First-principles data

- Mg5In2Sn2, (001) film, about 12 Å thick (on the ordered crystal's own axes): HSE06 calculated band gap Eg 0.0 eV
- ErCo₂Si₂ in No. 139: HSE06 calculated band gap Eg 0.0 eV
- Sr₂Ca₄La in No. 156, (112̄0) surface plane, t_film = 7.8 Å: HSE06 calculated band gap Eg 0.0 eV
- Cu₂MoSe₄ in No. 121: HSE06 calculated band gap Eg 1.6 eV
- Ag3In in Pmmn, (001) surface, 15.3 Å film: PBEsol calculated band gap Eg 0.0 eV
- IrGe in Pnma, (100) surface, 5.6 Å film: HSE06 calculated band gap Eg 0.0 eV [measured: bulk IrGe (Pnma): band gap = 0 eV (a metal, no gap)]
- MgPd2 in Pnma, (001) surface, 8.1 Å film: MGGAC calculated band gap Eg 0.0 eV
- Ti₄IrAu in No. 123, (1 1 0) surface plane, t_film = 4.3 Å: HSEsol calculated band gap Eg 0.0 eV
- MgCuP in No. 189: r²SCAN calculated band gap Eg 0.0 eV
- CaAuBiSe₃ in No. 11, (0 0 1) surface plane, t_film = 9.5 Å: PBEsol calculated band gap Eg 0.5 eV
- NaMoO3F in P21/m: HSE06@PBE calculated band gap Eg 5.1 eV
- YbIr2 in Fd-3m: SCAN (remark: 4f levels left out) calculated band gap Eg 0.0 eV
- Y2Ge3 in Immm, (001) surface, 4.2 Å film: LDA calculated band gap Eg 0.0 eV
- Cd3Hg2Se5 in R3m, (11-20) surface, 8.6 Å film: PBEsol calculated band gap Eg 1.0 eV
- filled beta-Mn-type Mo₃Pd₂N, (0 0 1) surface plane, t_film = 5.1 Å: HSE06 calculated band gap Eg 0.0 eV
- RuP3 in P-1: HSEsol calculated band gap Eg 1.9 eV
- ordered Sc₀.₄In₀.₄Ga₀.₂N in No. 12, (1 1 0) surface plane, t_film = 12.1 Å: HISS calculated band gap Eg 2.0 eV
- TiW₂Mn in No. 216, (1 1 0) surface plane, t_film = 4.3 Å: rMS-RPBEl calculated band gap Eg 0.0 eV
- PtZnAg₇ in No. 44: HSE06 calculated band gap Eg 0.0 eV
- AgBi₂F₈ in No. 12, (1 1 0) surface plane, t_film = 3.5 Å: r²SCAN calculated band gap Eg 0.0 eV
- Pt3TeS2Se3 in Cm, sheet, 3 layers: LDA calculated band gap Eg 0.2 eV
- K₂UO₄ (potassium uranate) in No. 139, (0 0 1) surface plane, t_film = 13.2 Å: r2SCAN+D3(BJ)-ATM calculated band gap Eg 2.2 eV
- BaV₂F₆ in No. 162: HSE06 (remark: not the ground state) calculated band gap Eg 3.1 eV
- Sc3GeS2 in P-3m1: HSE06 calculated band gap Eg 0.0 eV